Calculated properties

formula  space group  system  theory  result  experiment
Hf2TiC2N  P3m1  -  PBEsol  wavenumber of the lowest-lying optical phonon at the Brillouin zone centre (negative if imaginary) 117.2 1/cm; 300 K lattice-scattering resistivity in the basal plane 13.26 μΩ·cm; ρ_c (phonon-limited, 300 K) 18.01 μΩ·cm; λ 0.332; electronic mean free path at room temperature 10.24 nm  -
cubic Ca4SeO3  Pm-3m  -  PBEsol  bulk modulus K 82 GPa  -
beta-cristobalite silica  I-42d  +1% [001] uniaxial strain  PET-OMAD-S+D3(BJ) (machine-learned potential)  average κ_L at room temperature 14.35 W/m·K; in-plane (⊥ c) lattice thermal conductivity at room temperature 14.82 W/m·K; c-axis lattice thermal conductivity at room temperature 13.41 W/m·K; orientation-averaged phonon thermal conductivity at room temperature for isotopically pure material 14.37 W/m·K  unstrained SiO2 (amorphous, fused quartz glass): thermal conductivity = 1.4 W/(m K); unstrained SiO2 (quartz, P3121): thermal conductivity = 12 W/(m K) (along c, 323 K); unstrained SiO2 (α-quartz, P3121): thermal conductivity = 6.5 W/(m K) (single crystal, in the basal plane)
half-Heusler ScPdSb  -  under 3 GPa  PET-OMAD-S (machine-learned potential)  cell volume per atom 20.2 Å³/atom  -
griceite (lithium fluoride)  -  under 1.5 GPa  PET-MAD-S 1.6 (machine-learned potential)  average κ_L at room temperature 17.09 W/m·K; orientation-averaged phonon thermal conductivity at room temperature for isotopically pure material 17.22 W/m·K  LiF (Fm-3m) at ambient pressure: thermal conductivity = 14.2 W/(m K) (295 K, experimental value quoted from Sirdeshmukh's Alkali Halides handbook)
rutile tin dioxide  -  -2% equibiaxial strain in (001)  PBE0  computed E_g (direct) 3.696 eV  unstrained SnO2 (P42/mnm): band gap = 3.6 eV (bulk)
B1 strontium sulfide  -  -  PBEsol  computed band gap 2.29 eV  band gap = 4.1 eV
WC-type molybdenum monocarbide  -  under 2.5 GPa  PET-OMAD-S (machine-learned potential)  second-order elastic constant C44 216.1 GPa; Hill-averaged Poisson ratio 0.233; aggregate compressional wave velocity V_P 8.372 km s⁻¹; polycrystalline transverse sound velocity 4.938 km s⁻¹; Debye temperature from elastic wave velocities 754.1 K  MoC (hexagonal) at ambient pressure: Poisson's ratio = 0.204; MoC (phase not stated) at ambient pressure: Debye temperature = 620 K